ZnCr2O4 (Fd-3m), +2.4% biaxial strain in the (001) plane, other dimensions held by optB86b-vdW+U (remark: not the ground state; doubtful: it includes the strain energy of another functional's geometry) -> E_strained − E_unstrained -0.101 meV atom⁻¹
orthorhombic TaW (Cmm2) by DFT (PBEsol) -> theoretical electronic band gap 0.00 eV
cubic AlN (Fm-3m), biaxial ε_∥ = -1%, (111) plane by DFT (PBEsol) -> E_strained − E_unstrained 3.947 meV atom⁻¹, half-trace of the in-plane stress tensor (compression negative) -7.574 GPa
tetragonal LaPd2Ge2 (I4/mmm) by DFT (PBE) -> average DOS within approximately ±0.2 eV of the Fermi level 0.567 states/eV per atom
monoclinic HfSe2O6 (P2_1/c) by SevenNet-l3i5 (machine-learned potential) -> bulk modulus K 32 GPa
K2ZrWSe6 (P4/mmm) by DFT (PBEsol) -> calculated density 5.211 g/cm3, mean distance to the closest neighbouring atom 2.724 Å, cell parameter a 5.100 Å, c-axis length 10.13 Å, mean first-shell distance ⟨R⟩ for the Se site 2.528 Å
tetragonal Li2CaVF8 (I-4) by r2SCAN meta-GGA -> net magnetization 0.08 μ_B/atom
In4AlP5 (Cm), on the lattice of In4AlAs5 by DFT (PBEsol) -> directional harmonic mean hole mass ⟨1/m_h*⟩⁻¹ 0.088 m₀
zinc-blende GaP (F-43m), uniaxial [110] strain of +1% by GFN1-xTB (tight binding) -> lowest zone-centre optic mode frequency (negative when imaginary) 294.4 cm^-1
orthorhombic Y2In3AlN6 (Amm2) by DFT (PBEsol) -> atomic volume 12.7 Å³ per atom
trigonal Ga2PAs (P3m1) by DFT (PBE) -> cell parameter a 3.964 Å, c-axis length 6.536 Å, calculated density 4.580 g/cm3, mean distance to the closest neighbouring atom 2.414 Å
Au3Bi2 (P-3m1) by PW91 -> average DOS within approximately ±0.2 eV of the Fermi level 0.480 states/eV per atom
tetragonal MgCu2Se2 (P-4m2) by PBE+D3(BJ) -> bulk modulus K 74 GPa
IrCo3GeSi3 (Pm) by SevenNet-0 (machine-learned potential) -> enthalpy of formation -0.52 eV atom⁻¹
tetragonal YInN2 (P4/nmm), biaxial ε_∥ = +1.5%, (001) plane by r2SCAN meta-GGA (remark: without LO-TO splitting) -> highest optical phonon frequency at Γ 640 cm^-1
smithsonite (ZnCO3) (R-3c), biaxial ε_∥ = +1.6%, (0001) plane by r2SCAN meta-GGA -> CBM effective mass 0.66 m₀
hexagonal BN (P-6m2), biaxial ε_∥ = +3%, (0001) plane by rev-vdW-DF2 (remark: without LO-TO splitting) -> highest optical phonon frequency at Γ 1187 cm^-1; vs experiment: unstrained BN (hexagonal, AA' stacking, P63/mmc): highest zone-centre phonon = 1366 cm⁻¹ (Raman spectroscopy)
orthorhombic MnFeNi2 (Pmm2) by MEAM (force field) -> lowest zone-centre optic mode frequency (negative when imaginary) 45.93 cm^-1
tetragonal VF2 (P4_2/mnm), biaxial ε_∥ = -1%, (001) plane by DFT (PBE) -> strain perpendicular to the (001) plane 0.831 %
monoclinic HfTi3Si4 (Pm), biaxial ε_∥ = +2%, (001) plane by r2SCAN meta-GGA -> cell parameter a 5.161 Å, length of lattice vector b 3.740 Å, c-axis length 6.509 Å, calculated density 5.743 g/cm3, mean distance to the closest neighbouring atom 2.528 Å, minimum first-shell distance around Ti 2.581 Å
orthorhombic PtPdSi2 (Pmn2_1), biaxial ε_∥ = +1%, (010) plane by DFT (PBEsol) -> atomic volume 14.9 Å³ per atom
cubic HfFe2 (Fd-3m) by SevenNet-l3i5 (machine-learned potential) (remark: without LO-TO splitting) -> highest optical phonon frequency at Γ 355 cm^-1
tetragonal BaSrTi2O6 (P4mm), biaxial ε_∥ = -1.5%, (001) plane by DFT (PBEsol) (remark: doubtful) -> directional harmonic mean hole mass ⟨1/m_h*⟩⁻¹ 1.253 m₀
orthorhombic Ge3SiO8 (Cmmm) by DFT (PBE) -> CBM effective mass 0.26 m₀
cubic MoOs2Al (Fm-3m) by DFT-LDA -> average DOS within approximately ±0.2 eV of the Fermi level 0.596 states/eV per atom, average electron speed at the Fermi level 3.636 10⁵ m/s, Voigt–Reuss–Hill shear modulus 123.8 GPa, aggregate Young's modulus Y (VRH) 328.4 GPa, elastic modulus C11 443.6 GPa, elastic modulus C12 249.7 GPa
Zr3SiO8 (Pmm2), on the lattice of Zr3TiO8 by DFT (PBEsol) (remark: doubtful) -> directional harmonic mean hole mass ⟨1/m_h*⟩⁻¹ 1.212 m₀
MgCNi3 (Pm-3m) by DFT (PBEsol) -> atomic volume 10.7 Å³ per atom
hexagonal Ga2NP (P-6m2) by PBE+D3(BJ) -> calculated density 4.432 g/cm3, mean distance to the closest neighbouring atom 2.113 Å, cell parameter a 3.659 Å, c-axis length 5.958 Å, average of the 3 shortest interatomic distances from the Ga site 2.113 Å
hcp Mg, biaxial ε_∥ = +1.5%, (10-10) plane by PBE+D3(BJ) (remark: without LO-TO splitting) -> highest optical phonon frequency at Γ 267 cm^-1; vs experiment: unstrained Mg (hcp, P63/mmc): highest zone-centre phonon = 7.23 THz (290 K, Γ3+ mode, from force-constant fit to measured phonon data)
monoclinic Al2PAs (Pm) by GFN1-xTB (tight binding) (remark: without LO-TO splitting) -> highest optical phonon frequency at Γ 411 cm^-1
HfZr3O8 (Pmm2), +1.6% biaxial strain in the (100) plane by DFT (PBE) -> cell parameter a 3.572 Å, length of lattice vector b 7.349 Å, c-axis length 5.363 Å, calculated density 6.844 g/cm3, mean distance to the closest neighbouring atom 2.067 Å, minimum first-shell distance around Hf 2.056 Å
rhombohedral In5P3As2 (R3m) by vdW-DF-C09 -> atomic volume 27.1 Å³ per atom